crystal  space group  case  measured  method  remark  result
TiSnS₄  Imma  -  -  optB86b-vdW  doubtful: it includes the strain energy of another functional's geometry  formation enthalpy -0.94 eV atom⁻¹
CoNi₂Si₆(100) slab  I4/mmm  thickness t = 5.7 Å  -  PBE  -  N(E) within ~0.2 eV of EF 0.497 states/eV per atom
Ta2O5  Pmmn  (010) surface, 6.5 Å film  -  LDA  -  VBM depth below vacuum 5.78 eV
WMoS₂Se₂  Cm  free-standing 2D crystal, 2L  WMoS2Se2 (alloy, P63/mmc): optical gap = 1.74 eV (nanostructure, UV-Vis absorbance)  HSE06@PBE  -  calculated minimum direct band gap 1.557 eV
CaGaN  P4/nmm  zinc substitutional on gallium, Zn doping level: 25%  -  r2SCAN  -  N(E) within ~0.4 eV of EF 0.149 states/eV per atom
MgCdZn₂O₄  P3m1  -  -  MACE-MPA-0 (machine-learned potential)  -  Hill shear modulus 32.41 GPa; Hill-averaged Young's modulus 88.55 GPa; elastic constant C11 152.6 GPa; elastic constant C12 85.05 GPa; elastic constant C13 84.13 GPa; elastic constant C33 182.0 GPa
orthorhombic ZnSiN₂(100) slab  Pna2₁  thickness t = 7.9 Å  -  HSE06@PBE  -  VBM depth below vacuum 6.57 eV
CdHg₂S₃  P3m1  neutral sulfur self-interstitial, 24-atom host supercell  -  PBEsol  -  displacement d_max of the most displaced host atom 0.842 Å
Ga2Al2NP3  C2  -  -  r2SCAN  -  calculated widest gap in the density of states around EF 1.358 eV; calculated E_gap (HOMO-LUMO) 1.358 eV
ordered Sn₀.₅Ge₀.₂₅Si₀.₂₅  R3m  antimony substitutional on tin (next to 1 Ge and 3 Si), Sb doping level: 25%  -  PBEsol  -  N(E) within ~0.4 eV of EF 0.268 states/eV per atom
h-BaTiO₃  -  indium substitutional on titanium (site 2 of 2), 1 out of 6  -  PBE  doubtful: the moment doesn't fit the electron count, so bands are partly filled on this k-mesh  total spin moment per cell 0.897 μB; largest local magnetic moment (spin contribution) 0.095 μB
Al₃BN₄  P4̄2m  neutral aluminum self-interstitial, 32-atom supercell at +2.4% equibiaxial strain parallel to (001), pure elements as reservoirs  -  r2SCAN  doubtful: it includes the strain energy of another functional's geometry  energy of formation 4.88 eV